LDA predicts that manganese iodide (MnI₂) (P4/mmm, tetragonal) (remark: not the ground state) has a mean carrier speed at the Fermi energy of 2.362 10⁵ m/s and a largest on-site spin moment of 4.091 μ_B. Experiment gives MnI2 (hexagonal, P-3m1) an ordered moment of 4.6 μB (for Mn, neutron diffraction). r²SCAN predicts that ordered Si₀.₅Ge₀.₅ (P6₃/mmc, hexagonal) has a mean carrier speed at the Fermi energy of 12.11 10⁵ m/s and a ΔE relative to P6̄m2 of 453.5 meV/atom. GGA-PBE predicts that 4H-elemental silver (P6₃/mmc, hexagonal) (P63/mmc before relaxation) (remark: doubtful) has a mean carrier speed at the Fermi energy of 13.44 10⁵ m/s and a ΔE vs. FCC of -1.77 meV/atom. GGA-PBE predicts that trinickel silicide (Ni₃Si) (Pm3̄m, cubic) ((111) biaxial strain, ε = +1.2%) has a mean carrier speed at the Fermi energy of 1.667 10⁵ m/s, an elastic strain energy of 5.111 meV/atom and a direction-averaged in-plane stress σip (positive for tension) of 5.854 GPa. GGA-PBEsol predicts that FePdNi2 (P4/mmm) (remark: doubtful) has a mean carrier speed at the Fermi energy of 2.842 10⁵ m/s. PW91 gives V2CSi (R-3m) (+1.5% biaxial strain in the (0001) plane) a mean carrier speed at the Fermi energy of 2.904 10⁵ m/s. LAK gives CsCl-type MgPd (Pm3̄m, cubic) (+3% axial strain along [001] at fixed cross-section) (remark: doubtful) a mean carrier speed at the Fermi energy of 6.508 10⁵ m/s and an elastic strain energy of 3.128 meV/atom. GGA-PBEsol predicts that ordered PtSb₀.₅As₀.₅ (P6̄m2, hexagonal) ((0001) biaxial strain, ε = +1%) has a mean carrier speed at the Fermi energy of 7.165 10⁵ m/s, an elastic strain energy of 2.770 meV/atom and a direction-averaged in-plane stress σip (positive for tension) of 2.330 GPa. GGA-PBEsol gives ordered RuGe₀.₅Si₀.₅ (P4/mmm, tetragonal) ((110) biaxial strain, ε = -2%) (remark: doubtful) a mean carrier speed at the Fermi energy of 7.597 10⁵ m/s. LDA (VWN) gives L21 Co₂FeAl a mean carrier speed at the Fermi energy of 5.243 10⁵ m/s and a largest on-site spin moment of 2.696 μ_B. Experimentally, CoFe0.5Al0.5 (Pm-3m) has an ordered moment of 2.68 μB (film, 10 nm, for Fe, 300 K, XMCD sum rules). revPBE predicts that PtCu₃ (Pm3̄m, cubic) (in the PtNi₃ lattice) (remark: doubtful) has a mean carrier speed at the Fermi energy of 6.017 10⁵ m/s. r²SCAN gives rock-salt hafnium mononitride (remark: doubtful) a mean carrier speed at the Fermi energy of 11.34 10⁵ m/s. LDA (VWN) gives HfMoP₂ (Imm2, orthorhombic) (-2.4% strain applied along the [001] axis) a mean carrier speed at the Fermi energy of 3.050 10⁵ m/s. RPBE gives Mo2RhPt (Pmm2) (-0.8% biaxial strain in the (100) plane) (remark: doubtful) a mean carrier speed at the Fermi energy of 4.238 10⁵ m/s. GGA-PBE predicts that MnFeSe₂ (P3̄m1, trigonal) (-2.4% strain applied along the [0001] axis) has a mean carrier speed at the Fermi energy of 3.119 10⁵ m/s, a largest on-site spin moment of 3.657 μ_B, an elastic strain energy of 3.446 meV/atom and a longitudinal stress in uniaxial tension (+) or compression (−) of -2.728 GPa. LAK gives PdCoOS (R3m, rhombohedral) a mean carrier speed at the Fermi energy of 5.216 10⁵ m/s.